According to r2SCAN, Mn3Ru3BAs2 in P-6 (remark: the magnetic order is undecided) has a net magnetic moment μ of 1.4 μ_B/atom. According to GW (G₀W₀@r2SCAN), CaH3N in Pmmn has a calculated band-gap energy of 5.7 eV. At the r2SCAN+U level, Cr3Li3NaF12 in Pnnn shows a formation energy from the elements of -3.0 eV atom⁻¹. According to r2SCAN+U, beryllium ferrite in Pnma has an incompressibility of 205 GPa. According to r2SCAN, RhSbTe in Pmn2_1 has a net magnetic moment μ of 0.0 μ_B/atom. According to PBE, BiSI in Pnma has a net magnetic moment μ of 0.0 μ_B/atom. According to r2SCAN, La2In3 in P4/mbm has a net magnetic moment μ of 0.0 μ_B/atom. According to r2SCAN+D3, demicheleite-(Cl) (bismuth sulfochloride) has a mean atomic volume of 26 Å³/atom. In the lab, BiSCl (Pnma) shows a volume of 25.33 Å³/atom (diffraction).